Simulation summary

NbTaMo2 in Cmmm
functional: DFT (PBEsol)
remark: without LO-TO splitting
highest zone-center phonon frequency: 241 cm-1

B1 ZrN, (001) biaxial strain, ε = -3%
functional: DFT (PBE)
volume: 12 Å³/atom
experimental value: unstrained ZrN (Fm-3m): volume = 11.99 Å³/atom (diffraction)

W2NbCN2 in P3m1
functional: PET-OMat-S (machine-learned potential)
lowest optical phonon at the zone centre (negative if imaginary): 103.4 cm⁻¹

ordered Zr0.5Hf0.5O2 in I41/a, No. 88, in the ZrGeO4 lattice
functional: SCAN
calculated band gap: 4.9 eV

LiF, at 4.5 gigapascals
functional: DFT (PBEsol)
remark: without LO-TO splitting
highest zone-center phonon frequency: 355 cm-1
experimental value: LiF (Fm-3m) at ambient pressure: highest zone-centre phonon = 305.2 cm⁻¹

Nb
functional: DFT (PBE)
bulk modulus: 169 GPa
experimental value: bulk modulus = 169 GPa (bcc)

AlAs, (110) biaxial strain, ε = -2.4%
functional: DFT (PBEsol)
volume: 22 Å³/atom
experimental value: unstrained AlAs (F-43m): volume = 22.67 Å³/atom (diffraction)

NaInSe2 in R-3m, No. 166, biaxially strained by -3.6% in the (0001) plane, cell otherwise fixed
functional: DFT (PBEsol)
energy relative to the unstrained cell: 26.89 meV/atom
mean in-plane stress, positive in tension: -5.098 GPa